Simulation summary

Measurements on BP (F-43m) find a shear modulus of 136 GPa and a Young's modulus of 362 GPa (polycrystal, nanoindentation). When BP (boron phosphide) [P6<sub>3</sub>/mmc, no. 194] is calculated with optB88-vdW, the shear modulus (Hill average) is 48.17 GPa, the Young's modulus (Hill average) is 118.9 GPa, the elastic constant C11 is 390.8 GPa, the elastic constant C12 is 111.0 GPa, the elastic constant C13 is -1.64 GPa and the elastic constant C33 is 39.35 GPa.
When PTaO<sub>4</sub> [Cmmm, no. 65] is calculated with MACE-MPA-0+D3(BJ) (machine-learned potential), the shear modulus (Hill average) is 85.04 GPa, the Young's modulus (Hill average) is 218.2 GPa, the Poisson's ratio (Hill average) is 0.283, the longitudinal speed of sound in a polycrystal is 6.061 km/s, the transverse speed of sound in a polycrystal is 3.334 km/s and the elastic Debye temperature is 513.9 K.
When Zr2VCN2 [P3m1] is calculated with PET-OMAD-S (machine-learned potential), the shear modulus (Hill average) is 147.9 GPa, the Young's modulus (Hill average) is 370.6 GPa, the elastic constant C11 is 425.3 GPa, the elastic constant C12 is 140.6 GPa, the elastic constant C13 is 175.8 GPa and the elastic constant C33 is 409.5 GPa.
When WO<sub>3</sub> (tungsten(VI) oxide) [P4/nmm, no. 129] is calculated with PBEsol, the shear modulus (Hill average) is 100.0 GPa, the Young's modulus (Hill average) is 254.7 GPa, the elastic constant C11 is 351.4 GPa, the elastic constant C12 is 207.5 GPa and the elastic constant C13 is 100.2 GPa.
We ran PET-OMat-S (machine-learned potential) on HgIr<sub>3</sub>N [Pm-3m, no. 221] and found that its shear modulus (Hill average) is 42.86 GPa, its Young's modulus (Hill average) is 121.2 GPa, its elastic constant C11 is 293.1 GPa, its elastic constant C12 is 203.2 GPa, its elastic constant C44 is 41.53 GPa and its Poisson's ratio (Hill average) is 0.413.
When CdAgCu2 [P4/mmm] is calculated with PET-OMAD-S (machine-learned potential), the shear modulus (Hill average) is 36.82 GPa, the Young's modulus (Hill average) is 99.97 GPa, the elastic constant C11 is 156.0 GPa, the elastic constant C12 is 91.08 GPa, the elastic constant C13 is 108.4 GPa and the elastic constant C33 is 127.4 GPa.
We ran r2SCAN on PdTiSi [F-43m, no. 216] and found that its shear modulus (Hill average) is 63.66 GPa, its Young's modulus (Hill average) is 168.4 GPa, its elastic constant C11 is 209.9 GPa, its elastic constant C12 is 131.9 GPa and its elastic constant C44 is 88.41 GPa.
We ran PBEsol on Cd6SSe5 [P3m1] and found that its shear modulus (Hill average) is 15.28 GPa, its Young's modulus (Hill average) is 41.83 GPa, its elastic constant C11 is 74.58 GPa, its elastic constant C12 is 45.29 GPa and its elastic constant C13 is 38.60 GPa.
Measurements on unstrained NbN (hexagonal epsilon, P63/mmc) find a Young's modulus of 510 GPa (ceramic, 300 K, ultrasonic measurements). Measurements on unstrained NbN (hexagonal epsilon-NbN, P63/mmc) find a shear modulus of 200.5 GPa (ceramic, 300 K, ultrasonic interferometry). When WC-type niobium nitride (using the WN cell parameters) is calculated with PET-OMAD-S (machine-learned potential), the shear modulus (Hill average) is 227.5 GPa, the Young's modulus (Hill average) is 569.3 GPa, the elastic constant C11 is 672.8 GPa, the elastic constant C12 is 258.0 GPa, the elastic constant C13 is 194.4 GPa and the elastic constant C33 is 794.5 GPa.
When FeLaCa<sub>2</sub>O<sub>6</sub> [R-3, no. 148] is calculated with PET-OMat-S (machine-learned potential), the shear modulus (Hill average) is 47.10 GPa, the Young's modulus (Hill average) is 122.6 GPa, the elastic constant C11 is 199.1 GPa, the elastic constant C12 is 85.73 GPa, the elastic constant C13 is 50.03 GPa and the elastic constant C33 is 167.8 GPa.
In experiments on SnO2 (P42/mnm), the shear modulus is 98 GPa (polycrystal, ultrasonic) and the Young's modulus is 263 GPa (298 K). We ran PET-OMat-S (machine-learned potential) on SnO2 [P3221] and found that its shear modulus (Hill average) is 7.44 GPa, its Young's modulus (Hill average) is 18.99 GPa, its elastic constant C11 is 19.15 GPa, its elastic constant C12 is 9.10 GPa, its elastic constant C13 is 8.28 GPa and its elastic constant C33 is 43.99 GPa.
We ran PET-MAD-S 1.6 (machine-learned potential) on GaIn<sub>5</sub>N<sub>3</sub>As<sub>3</sub> [Cm, no. 8] and found that its shear modulus (Hill average) is 38.81 GPa and its Young's modulus (Hill average) is 101.3 GPa.
We ran PET-OMat-S (machine-learned potential) on InSc<sub>3</sub>YN<sub>5</sub> [Cmmm, no. 65] and found that its shear modulus (Hill average) is 120.6 GPa, its Young's modulus (Hill average) is 294.1 GPa, its highest zone-centre vibration of the computed cell is 616.9 cm⁻¹, its energy relative to the I4mm order is 6.869 meV/atom, its Poisson's ratio (Hill average) is 0.219 and its longitudinal speed of sound in a polycrystal is 7.877 km/s.
When TaZrHfN<sub>3</sub> [P3m1, no. 156] is calculated with SevenNet-l3i5 (machine-learned potential), the shear modulus (Hill average) is 91.22 GPa, the Young's modulus (Hill average) is 245.8 GPa, the elastic constant C11 is 400.5 GPa, the elastic constant C12 is 217.3 GPa, the elastic constant C13 is 214.6 GPa and the elastic constant C33 is 331.1 GPa.
We ran PBE on Ge<sub>3</sub>SSe<sub>2</sub> [I4/mmm, no. 139] and found that its shear modulus (Hill average) is 37.62 GPa, its Young's modulus (Hill average) is 93.13 GPa, its elastic constant C11 is 117.3 GPa, its elastic constant C12 is 52.36 GPa, its elastic constant C13 is 9.07 GPa and its elastic constant C33 is 157.6 GPa.
We ran MACE-MPA-0+D3(BJ) (machine-learned potential) on Y3GaO6 [R3] and found that its shear modulus (Hill average) is 56.92 GPa, its Young's modulus (Hill average) is 151.3 GPa, its elastic constant C11 is 257.3 GPa, its elastic constant C12 is 139.6 GPa, its elastic constant C13 is 97.31 GPa and its elastic constant C33 is 181.4 GPa.
When GeSi<sub>5</sub> [Imm2, no. 44] is calculated with PET-OMat-S (machine-learned potential), the shear modulus (Hill average) is 57.95 GPa and the Young's modulus (Hill average) is 140.9 GPa.
We ran PBE on cubic cesium hexabromostannate and found that its shear modulus (Hill average) is 4.06 GPa, its Young's modulus (Hill average) is 10.38 GPa, its elastic constant C11 is 11.81 GPa, its elastic constant C12 is 5.73 GPa and its elastic constant C44 is 4.94 GPa.
When PbInAg<sub>6</sub> [P4/mmm, no. 123] is calculated with PET-OMAD-S (machine-learned potential), the shear modulus (Hill average) is 18.40 GPa, the Young's modulus (Hill average) is 51.54 GPa, the elastic constant C11 is 100.7 GPa, the elastic constant C12 is 82.25 GPa, the elastic constant C13 is 76.94 GPa and the elastic constant C33 is 103.4 GPa.
We ran MACE-MPA-0 (machine-learned potential) on IrCo4 [I4/mmm] and found that its shear modulus (Hill average) is 118.1 GPa, its Young's modulus (Hill average) is 301.3 GPa, its elastic constant C11 is 405.5 GPa, its elastic constant C12 is 96.42 GPa, its elastic constant C13 is 179.0 GPa and its elastic constant C33 is 299.6 GPa.
In the lab, Cr (Im-3m) shows a shear modulus of 117 GPa (bcc), a Young's modulus of 279 GPa (293 K), a C11 of 346 GPa (single crystal), a C12 of 67.8 GPa (bcc, single crystal, 298 K, adiabatic), a C44 of 101 GPa (single crystal) and a Poisson's ratio of 0.21 (293 K). We ran MEAM (force field) on α-chromium and found that its shear modulus (Hill average) is 124.3 GPa, its Young's modulus (Hill average) is 306.5 GPa, its elastic constant C11 is 344.0 GPa, its elastic constant C12 is 115.1 GPa, its elastic constant C44 is 131.3 GPa and its Poisson's ratio (Hill average) is 0.233.
In experiments on HfO2 (P21/c), the shear modulus is 109.2 GPa (powder, sonic resonance at room temperature). In experiments on HfO2 (monoclinic, P21/c), the Young's modulus is 240 GPa (298 K). In experiments on HfO2 (phase not stated), the Poisson's ratio is 0.2. We ran PBEsol on rutile HfO2 [P42/mnm] and found that its shear modulus (Hill average) is 103.0 GPa, its Young's modulus (Hill average) is 267.6 GPa, its energy relative to the Pca21 structure is 37.22 meV/atom and its Poisson's ratio (Hill average) is 0.299.
We ran PET-OMat-S (machine-learned potential) on AlCuRu [I4mm, no. 107] and found that its shear modulus (Hill average) is 52.95 GPa, its Young's modulus (Hill average) is 143.3 GPa, its elastic constant C11 is 182.8 GPa, its elastic constant C12 is 151.5 GPa, its elastic constant C13 is 148.8 GPa and its elastic constant C33 is 199.5 GPa.
When ordered Sc<sub>0.4</sub>In<sub>0.4</sub>Al<sub>0.2</sub>N [Cm, no. 8] is calculated with PET-OMat-S+D3(BJ) (machine-learned potential), the shear modulus (Hill average) is 118.8 GPa, the Young's modulus (Hill average) is 296.5 GPa, the Poisson's ratio (Hill average) is 0.248, the longitudinal speed of sound in a polycrystal is 7.591 km/s, the transverse speed of sound in a polycrystal is 4.392 km/s and the elastic Debye temperature is 648.0 K.
We ran PBEsol on GeSnO<sub>3</sub> [Pm-3m, no. 221] (using the GeTiO<sub>3</sub> cell parameters) and found that its shear modulus (Hill average) is 102.3 GPa, its Young's modulus (Hill average) is 274.3 GPa, its elastic constant C11 is 535.8 GPa, its elastic constant C12 is 162.4 GPa and its elastic constant C44 is 66.76 GPa.
We ran PET-OMat-S (machine-learned potential) on Co<sub>6</sub>FeMn [P4/mmm, no. 123] and found that its shear modulus (Hill average) is 82.73 GPa, its Young's modulus (Hill average) is 191.1 GPa, its elastic constant C11 is 147.4 GPa, its elastic constant C12 is 62.60 GPa, its elastic constant C13 is 63.72 GPa and its elastic constant C33 is 156.6 GPa.
When ordered SnS<sub>0.5</sub>Se<sub>0.5</sub> [P4/mmm, no. 123] (using the Cd<sub>2</sub>SSe cell parameters) is calculated with SevenNet-l3i5 (machine-learned potential), the shear modulus (Hill average) is 18.80 GPa, the Young's modulus (Hill average) is 52.90 GPa, the elastic constant C11 is 124.6 GPa, the elastic constant C12 is 121.6 GPa, the elastic constant C13 is 38.35 GPa and the elastic constant C33 is 211.4 GPa.
We ran SevenNet-0 (machine-learned potential) on ordered CdS<sub>0.5</sub>Te<sub>0.5</sub> [P3m1, no. 156] and found that its shear modulus (Hill average) is 10.25 GPa, its Young's modulus (Hill average) is 28.25 GPa, its elastic constant C11 is 51.79 GPa, its elastic constant C12 is 33.00 GPa, its elastic constant C13 is 29.22 GPa and its elastic constant C33 is 61.99 GPa.
When FeNiSi2O6 [R-3] is calculated with MACE-MPA-0 (machine-learned potential), the shear modulus (Hill average) is 36.20 GPa, the Young's modulus (Hill average) is 98.00 GPa, the elastic constant C11 is 224.2 GPa, the elastic constant C12 is 105.7 GPa, the elastic constant C13 is 61.46 GPa and the elastic constant C33 is 141.3 GPa.
When BN (cubic, F-43m) is measured, the shear modulus is 409 GPa. When BN (hexagonal, P63/mmc) is measured, the Young's modulus is 33.9 GPa (ceramic, 297 K, hot-pressed, 97% BN, perpendicular to molding pressure). We ran LDA on BN [P-6m2] and found that its shear modulus (Hill average) is 97.08 GPa and its Young's modulus (Hill average) is 236.5 GPa.
We ran PBEsol on NbTiNO<sub>3</sub> [P2<sub>1</sub>, no. 4] and found that its shear modulus (Hill average) is 110.6 GPa, its Young's modulus (Hill average) is 285.8 GPa, its Poisson's ratio (Hill average) is 0.292, its longitudinal speed of sound in a polycrystal is 8.234 km/s and its transverse speed of sound in a polycrystal is 4.465 km/s.
We ran MACE-MPA-0 (machine-learned potential) on ordered Ta<sub>0.5</sub>Nb<sub>0.5</sub>C [P3m1, no. 156] and found that its shear modulus (Hill average) is 80.04 GPa, its Young's modulus (Hill average) is 220.7 GPa, its highest zone-centre vibration of the computed cell is 520.8 cm⁻¹ and its energy relative to the P-6m2 order with 33% unlike pairs is -1.404 meV/atom.